silver indium ditelluride chalcopyrite
functional: vdW-DF-C09
E_f: -0.14 eV atom⁻¹
measured: formation enthalpy -115.1 kJ/mol (powder, 298 K, solid-state EMF at 420-489 K)